Simulation summary

PW91 predicts that an atomically thin sheet of MoVS4 (uniaxially strained in-plane by +1.6%, normal to a shortest lattice vector) has a work function of 5.94 eV.
In experiments on HgTe (zincblende, F-43m), the bulk modulus is 42.3 GPa. MACE-MPA-0 (machine-learned potential) predicts that wurtzite mercury telluride (Cmc2₁ starting structure) has a bulk modulus of 35 GPa.
HSE06 predicts that wolframite nickel tungstate (antiferromagnetic order between adjacent (100) planes) has a net moment of 0.00 μB/atom.
r²SCAN gives Sc4Al3N7 (space group Cm, no. 8) (remark: doubtful: it includes the strain energy of another functional's geometry) an energy of formation of -1.78 eV/atom.
SevenNet-0 (machine-learned potential) gives Ni4Cd3Si3 (space group Pm, no. 6) (remark: doubtful: it relaxed to a cell whose proportions differ from the given one's by over 8%) an energy of formation of -0.27 eV/atom.
LDA gives InGaAl4N6 (space group Cm, no. 8) a mean electron mass of 0.27 m_e.
PBE predicts that MgCdZnO3 (space group P3m1, no. 156) (ε_biax = -1% in the (0001) plane) has a mean electron mass of 0.21 m_e.
PBEsol predicts that hexagonal delafossite copper scandium oxide has an elastic Debye temperature of 455.1 K.
PBEsol predicts that wurtzite cadmium sulfide (ε_biax = +1% in the (10-10) plane) has a lowest optical phonon at the zone centre (negative if imaginary) of 43.60 cm⁻¹.
Stillinger-Weber (force field) predicts that CdZn3SeTe3 (space group P3m1, no. 156) (under 1.5 GPa pressure) has a lowest optical phonon at the zone centre (negative if imaginary) of 40.64 cm⁻¹.
PBE gives In2AlP3 (space group P3m1) an energy of formation of -0.36 eV/atom.
PET-OMat-S (machine-learned potential) gives cubic perovskite CsHgCl3 a shear modulus (Hill average) of 10.73 GPa, a Young's modulus (Hill average) of 28.43 GPa, an elastic constant C11 of 44.84 GPa, an elastic constant C12 of 18.34 GPa, an elastic constant C44 of 9.31 GPa and a Poisson's ratio (Hill average) of 0.326.
PBE+D3(BJ) gives GaAlO3 (space group R-3, no. 148) (ε_biax = +1.5% in the (0001) plane) a volume of 9.6 Å³/atom.
r²SCAN gives Sc3GaN4 (space group P4/mmm, no. 123) a calculated band gap of 0.63 eV.
MACE-MPA-0 (machine-learned potential) predicts that an atomically thin sheet of SnSSe has a mean in-plane Young's modulus of the sheet of 55.70 N/m.
PBEsol gives Ta3W2C5 (space group R-3m, no. 166) ([1-100]–[11-20] shear strain: +1.8%) a mean distance to the nearest neighbour of 2.181 Å, a shortest distance from C to its first shell of neighbours of 2.153 Å and a longest distance from C to its first shell of neighbours of 2.231 Å.
PBEsol gives AgLiTe (space group Pnma, no. 62) a volume of 21.2 Å³/atom.
PBEsol gives Pb4SSe2Te (space group P3m1) an energy of formation of -0.34 eV/atom.
vdW-DF-cx gives Mg3Cd3Zn2S8 (space group C2/m) (at 6 GPa) (remark: doubtful) a mean electron mass of 0.27 m_e.
LDA predicts that ScInN2 (space group I4_1/amd, no. 141) has a mean electron mass of 0.21 m_e.
Experiment gives PbTiO3 (tetragonal perovskite, P4mm) a highest zone-centre phonon of 626.8 cm⁻¹ (ceramic, 300 K, unpolarised Raman). PBEsol predicts that cubic perovskite lead titanate (remark: without LO-TO splitting) has a top optical phonon of 496 cm-1.
MACE-MPA-0 (machine-learned potential) predicts that MoGeSi (space group P4/mmm) has a volume of 14.6 Å³/atom.
PBE predicts that CrAuO2 (space group R-3m) (at 10 GPa) has a net moment of 0.75 μB/atom.
LDA predicts that La3PbN (space group Pm-3m, no. 221) (under 1 GPa pressure) has a volume of 25.6 Å³/atom.